First-principles data

vdW-DF-cx gives In1 P1 (under biaxial strain of +1.2% in the (110) plane) a cell volume per atom of 26.5 Å3/atom. In the lab, unstrained In1 P1 (F-43m) shows a volume of 25.41 Å³/atom (diffraction).

optB86b-vdW gives S2 Sn1 Zn1 (P4mm) a ⟨v_F⟩ of 4.185 10⁵ m/s.

DFT-PBE predicts that CaBi2SnO6 (R-3) has a cell volume per atom of 15.6 Å3/atom.

DFT (LDA) predicts that Be2 Si1 (Fm3̄m) (under biaxial strain of +0.5% in the (001) plane) has a theoretical bandgap energy of 0.00 eV.

PET-OMAD-S (machine-learned potential) predicts that ordered Cd₀.₂₅Zn₀.₇₅S₀.₈₇₅Se₀.₁₂₅ (P3m1) (under biaxial strain of +0.8% in the (0001) plane) has an elastic strain energy of 1.084 meV atom⁻¹ and a ⟨σ_∥⟩ (tension positive) of 1.021 GPa.

PET-OMat-S+D3(BJ) (machine-learned potential) gives SnGeSiN4 (Pm) (+0.5% uniaxial strain along [100]) a cell volume per atom of 12.8 Å3/atom.

PET-OMAD-S (machine-learned potential) predicts that ScH2Cl (P6/mmm) has a formation enthalpy of -1.04 eV per atom.

DFT-PBEsol gives Cr3Te4 (C2/m) (spins alternating (010) planes) a total magnetic moment per atom of 0.00 Bohr magnetons per atom. When Cr3Te4 (monoclinic, C2/m) is measured, the saturation moment per atom is 0.986 μB.

PBE+D3(BJ) predicts that Hf1 Te2 (P6₃mc) has a stiffness matrix element C33 of 47.91 GPa, a stiffness matrix element C44 of 12.85 GPa and a Poisson's ratio (Hill) of 0.231.

HSE06@PBE predicts that As2 Be1 K4 (R3̄m) has a theoretical minimum vertical band gap of 1.616 eV.

MACE-MPA-0 (machine-learned potential) predicts that Co1 Ir2 Ru1 (C2/m) has a shear modulus (VRH average) of 191.7 GPa and a polycrystalline Young's modulus (Hill) of 480.6 GPa.

LAK gives La2Zr2O7 (Fd-3m) a theoretical bandgap energy of 4.63 eV.

PET-MAD-S 1.6 (machine-learned potential) predicts that ordered AlP₀.₂As₀.₄Sb₀.₄ (Cm) (under uniaxial strain of +2.4% in the [001] direction, other dimensions fixed) has an elastic strain energy of 5.447 meV atom⁻¹ and a stress along the uniaxial loading direction (positive for tension) of 2.898 GPa.

DFT-PBEsol predicts that ordered In₀.₅Ga₀.₅Se₀.₅Te₀.₅ (Ima2) (under biaxial strain of -1% in the (001) plane) has a cell volume per atom of 26.3 Å3/atom.

DFT-r2SCAN predicts that TlPbI3 (Pm-3m) has an average electron effective mass of 0.17 m0.

PET-OMat-S (machine-learned potential) gives Co2 Fe1 Mn1 (C2/m) a lowest Γ-point phonon frequency excluding acoustic modes (imaginary reported as negative) of 151.7 cm⁻¹.

DFT-PBE predicts that Ca1 Nd1 O6 Ta1 Zn1 (F4̄3m) has a formation enthalpy of -2.60 eV per atom.

rSCAN predicts that As1 Cu6 O8 P1 (P23) (remark: doubtful) has an average DOS within approximately ±0.4 eV of the Fermi level of 0.129 states/eV per atom.

RPBE predicts that Heusler FeCo₂In (Fm3̄m) has a total magnetic moment per atom of 1.29 Bohr magnetons per atom.

DFT-PBEsol predicts that wurtzite GaAs (P63mc) has a cell volume per atom of 22.7 Å3/atom. As measured, GaAs (F-43m) has a volume of 22.59 Å³/atom (diffraction).

MACE-MPA-0 (machine-learned potential) gives Nb1 Se5 Ta1 (I4mm) (under 4 GPa pressure) a cell volume per atom of 36.4 Å3/atom.

MACE-MPA-0 (machine-learned potential) predicts that Ni2 Ru1 Sn1 (Fm3̄m) has a stiffness matrix element C11 of 159.7 GPa, a stiffness matrix element C12 of 196.6 GPa and a stiffness matrix element C44 of 84.45 GPa.

PBEsol+D3 predicts that HgS (P63mc) has a cell volume per atom of 24.7 Å3/atom. Experiment gives HgS (F-43m) a volume of 25.05 Å³/atom (diffraction).

SCAN predicts that Ta3NbTi2C6 (Pm) has an average DOS within approximately ±0.4 eV of the Fermi level of 0.303 states/eV per atom.